Simulation summary

CuLaBaS3 (space group Cmcm, No. 63) by r2SCAN+rVV10 -> volume per atom 25 Å3/atom
Th2IrP2 (space group I4/mmm) by r²SCAN -> calculated density 10.44 g cm⁻³, signed distance to the hull of all other phases (positive above) 246 meV per atom, atomisation energy per atom 6.45 eV atom⁻¹, DOS at the Fermi level 0.45 per eV per atom
GaRh4Co2Ge (space group R-3m, No. 166) by r²SCAN -> volume per atom 13 Å3/atom
AlCsGeSe4 (space group I222, No. 23) by GGA-PBE -> volume per atom 37 Å3/atom
Mn2TaK3As4 (space group Cm, No. 8) by r2SCAN+rVV10 -> site magnetic moment (max.) 4.12 Bohr magnetons, J_s 0.00 T, energy gain of the FM state over the most stable alternative spin configuration -79 meV per magnetic atom
Mn2CrLi4P3 (space group P2_1/m, No. 11) by r²SCAN -> formation energy per atom -0.7 eV atom⁻¹
ZnCo2V (space group Fm-3m, No. 225), double counting: fixed, kelvin: 600 by PBEsol+DMFT at 600 K with a fixed double counting -> magnetic-ion share of the DMFT DOS at the gap edge where that share is smaller (0 if gapless or if a wide band sets the gap) 0.0 %
BiAuCs2 (space group Cmcm, No. 63) by TASK -> TASK-calculated energy separation between the lowest direct gap and the fundamental gap 0.12 eV
Cu5KS3 (space group P2/m, No. 10) by r2SCAN+rVV10 -> volume per atom 17 Å3/atom
FeLi2BO4 (space group Pc, No. 7) by r2SCAN+U -> site magnetic moment (max.) 3.77 Bohr magnetons, J_s 0.00 T, energy gain of the FM state over the most stable alternative spin configuration -7 meV per magnetic atom
HgGd2O4 (space group P-3m1, No. 164) by r²SCAN -> calculated density 8.31 g cm⁻³, signed distance to the hull of all other phases (positive above) -38 meV per atom, atomisation energy per atom 5.65 eV atom⁻¹
SnCa2P2Cl2 (space group R-3m, No. 166) by GGA-PBE -> calculated density 2.95 g cm⁻³, signed distance to the hull of all other phases (positive above) 103 meV per atom, atomisation energy per atom 3.70 eV atom⁻¹
Cu4CrTeBr6 (space group I-4m2) by r2SCAN+U -> calculated density 4.31 g cm⁻³, signed distance to the hull of all other phases (positive above) 100 meV per atom, DOS at the Fermi level 0.40 per eV per atom
FeCsGeO4 (space group P6_3, No. 173) by r²SCAN -> formation energy per atom -1.8 eV atom⁻¹
CuLi2F4 (space group P2_1/c, No. 14) by r²SCAN (remark: the magnetic order is undecided) -> magnetization M 0.0 μB/atom
CrRb2Cl4 (space group Cmce, No. 64) by r2SCAN+rVV10 -> calculated minimum vertical gap between the valence and conduction bands 0.80 eV
Al4ZnCo2Mo (space group I4/mmm, No. 139) by r²SCAN -> calculated density 6.19 g cm⁻³, atomisation energy per atom 4.26 eV atom⁻¹, DOS at the Fermi level 0.05 per eV per atom
NiLaO3 (space group Pnma, No. 62) by r²SCAN -> volume per atom 11 Å3/atom [lab value: NiLaO3 (R-3c): volume = 11.25 Å³/atom (diffraction)]
PbPd2Li (space group Fm-3m, No. 225) by r²SCAN -> volume per atom 17 Å3/atom [lab value: volume = 16.26 Å³/atom (diffraction)]
La2Ba4SiTe5 (space group P-3m1, No. 164) by r2SCAN+rVV10 -> calculated density 5.29 g cm⁻³, signed distance to the hull of all other phases (positive above) 49 meV per atom, atomisation energy per atom 4.71 eV atom⁻¹
Ni6SnTeSe (space group I4mm) by r²SCAN (remark: the magnetic order is undecided) -> site magnetic moment (max.) 0.24 Bohr magnetons, J_s 0.02 T, magnitude of the spin polarisation of the Fermi-level density of states 18 %, energy gain of the FM state over the most stable alternative spin configuration 0.0 meV per magnetic atom
CrKBr3 (space group P-1, No. 2) by r2SCAN+rVV10 -> formation energy per atom -1.4 eV atom⁻¹
Zn3Pd2Rh (space group P4/mmm, No. 123), NM calculation by r²SCAN -> volume per atom 14 Å3/atom
CrKTe2 (space group R-3m, No. 166) by r2SCAN+rVV10 -> volume per atom 29 Å3/atom
TiOF2 (space group P3_121, No. 152) by r²SCAN -> calculated minimum vertical gap between the valence and conduction bands 3.44 eV
PaAgO3 (space group I4_1/amd, No. 141) by GGA-PBE -> magnetization M 0.0 μB/atom
defect chalcopyrite In2ZnSe4 by r2SCANh -> calculated minimum vertical gap between the valence and conduction bands 2.05 eV, calculated density 5.30 g cm⁻³, signed distance to the hull of all other phases (positive above) -21 meV per atom [lab value: smallest direct gap = 1.82 eV (thiogallate, 300 K, optical), density = 5.44 g/cm³ (defect chalcopyrite)]
Nb2AgSe4 (space group P3m1, No. 156) by vdW-DF-cx -> magnetization M 0.0 μB/atom
fluorite-type LaH2 (space group Fm-3m) by r²SCAN -> volume per atom 15 Å3/atom [lab value: volume = 15.17 Å³/atom (diffraction)]
W2MnFe3 (space group P63/mmc) by r²SCAN -> magnetic anisotropy field μ₀H_K calculated self-consistently with r²SCAN -149.8 T, magnetic hardness parameter κ (self-consistent r2SCAN) 0.00, theoretical limit of the maximum energy product (self-consistent r2SCAN) 0 kJ/m³, magnetization μ_0M (r2SCAN) 0.33 T
CoTi3B2 (space group Amm2, No. 38) by GGA-PBE -> site magnetic moment (max.) 0.50 Bohr magnetons, J_s 0.05 T, magnitude of the spin polarisation of the Fermi-level density of states 2 %, energy gain of the FM state over the most stable alternative spin configuration 1 meV per magnetic atom
OsGdSi (space group P4/nmm, No. 129) by r²SCAN -> site magnetic moment (max.) 7.22 Bohr magnetons, J_s 1.50 T, magnitude of the spin polarisation of the Fermi-level density of states 3 %, energy gain of the FM state over the most stable alternative spin configuration 20 meV per magnetic atom